Computed values

formula	space group	system	theory	remark	calculated band gap Eg [eV]	experiment
TaCo4Al5	P4/mmm, #123	(001)-plane biaxial strain: -0.5%	AM05	-	0.00	-
ordered Mo0.75W0.25S3	Cm, #8	-	LC-ωPBE	-	5.76	-
Cs3Ag2I	P4/mmm, #123	uniaxially strained by -1.5% along [100]	HSE06	-	0.43	-
Bi2Sb2STe5	P2/m, #10	(001)-plane biaxial strain: +1.5%	HSE06+D3	-	0.37	-
W3Mo3Pt2	P-4m2	-	HSE06	-	0.00	-
NaLaTi2O6	P4/mmm, #123	-	AM05	-	1.91	-
Pt2Nb2MoWS12	C2	-	r²SCAN+rVV10	-	0.00	-
U3ReO12	Im-3m, #229	+2.25% biaxial strain in (110), no Poisson relaxation	r2SCAN	doubtful: the cells may be in different spin or electronic states, so their differences needn't come from the stated change	0.00	-
demicheleite-(Br) (BiSBr)	Pnma	+3.6% biaxial strain in the (010) plane, other dimensions held	HSE06@PBE	-	2.74	unstrained BiSBr (Pnma): band gap 1.95 eV (experimental value quoted from Springer Materials)
CsRbK2Pt2Te4	C2, #5	+1% biaxial strain in (010), no Poisson relaxation	DD-r²SCANH+SOC	-	1.92	-
LaBi	P4/mmm, #123	at a pressure of 3 GPa	LDA	-	0.00	LaBi (NaCl type, Fm-3m) at ambient pressure: band gap 0 eV (a metal, no gap)
TaW5Cr	Fmm2, #42	-	r2SCAN	-	0.00	-
LiLu2NbO6	P2_1/c, #14	(010)-plane biaxial strain: +1.6%	optB88-vdW	-	3.61	-
Ag2AuIn4	C2/m	-	LDA	-	0.00	-
LaGa2Si2	P-3m1, #164	lattice fixed to that of LaAl2Si2	optB88-vdW	-	0.00	-
Cd3HgZn4S8	R3m, #160	-	WC	-	0.83	-
CaZrSiGeO7	P1, #1	-	HSE06	-	6.47	-
Nb6MoRh	Pmmm, #47	-	mBEEF	-	0.00	-
NbW6Mo	P4/mmm, #123	-	optB86b-vdW	-	0.00	-
Ca4MgCdP2As2	Cm, #8	+1% biaxial strain in (001), no Poisson relaxation	HSE06	-	2.01	-
AuSi4Sb2	C2/m, #12	(001)-plane biaxial strain: -1%	HSE06	-	0.00	-
LaMnP2	R-3m, #166	-	HSE06	-	0.00	-
FePt3Ni12	P4/mmm, #123	lattice fixed to that of FeCo3Ni12	v2-sregTM	-	0.00	-
Ti3W3Al2C4	P3m1, #156	uniaxially strained by -1.6% along [0001]	LAK	-	0.00	-